## Sr3AlO (space group Pm-3m)
DFT-PBEsol results
Poisson's ratio from the Hill-averaged bulk and shear moduli: 0.303
polycrystalline longitudinal sound velocity: 4.275 km/s
transverse elastic wave velocity in the polycrystal: 2.273 km/s
Debye temperature from elastic constants: 252.6 K

## PdPt<sub>4</sub> (space group R-3m)
r2SCAN+D3(BJ)-ATM results
near-Fermi-level density of states (DOS, window half-width ≈ 0.2 eV): 1.733 states/eV per atom

## Zr3Co4Ge4 (space group Immm), -2.4% biaxial strain in the (001) plane, other dimensions held
DFT-PBEsol results
lowest optical-branch frequency at the BZ center (negative for an imaginary mode): 104.2 cm-1

## BIn<sub>2</sub>NP<sub>2</sub> (space group Cm), -1.5% [001] uniaxial strain
DFT-r2SCAN results
a-axis length: 11.87 angstrom
unit cell dimension b: 3.620 angstrom
cell parameter along the c axis: 5.215 angstrom
crystallographic density D<sub>x</sub>: 5.143 g cm⁻³
mean nearest-neighbour distance: 1.933 angstrom
minimum first-shell distance around In: 2.202 angstrom

## Al<sub>5</sub>As<sub>4</sub>P (space group Imm2)
DFT (LDA) results
computed minimum direct band gap: 1.335 eV

## BaO<sub>18</sub>Sr<sub>5</sub>Zr<sub>6</sub> (space group P-6m2)
DFT-r2SCAN results
remark: doubtful: the cell and its end members may not have kept one structure
ΔH<sub>mix</sub> relative to BaZrO<sub>3</sub> (P63/mmc) and SrZrO<sub>3</sub> (P63/mmc): 0.279 meV per atom

## IrCuSn4 (space group P4/mmm)
PET-OMat-S (machine-learned potential) results
remark: without LO-TO splitting
highest Γ-point phonon frequency: 160 cm-1

## AsGaTa (space group P4/nmm)
r2SCAN+SOC results
E<sub>f</sub>: -0.39 eV per atom

## Be<sub>2</sub>SSe (space group I-42d)
DFT-PBEsol results
Debye temperature from elastic constants: 548.6 K

## Au<sub>4</sub>HfMn (space group P4/mmm), at 8 gigapascals
MACE-MPA-0 (machine-learned potential) results
remark: without LO-TO splitting
highest Γ-point phonon frequency: 202 cm-1

## LiRbS (space group P4/nmm)
DFT (LDA) results
volume: 21.8 Å³/atom
experiment: volume 23.67 Å³/atom (diffraction)

## r-BN, -1.5% [11-20] uniaxial strain
TPSSh results
computed energy band gap: 4.96 eV
experiment: unstrained BN (3-layer polytype, R3m): optical gap 5.95 eV (8 K, micro-photoluminescence)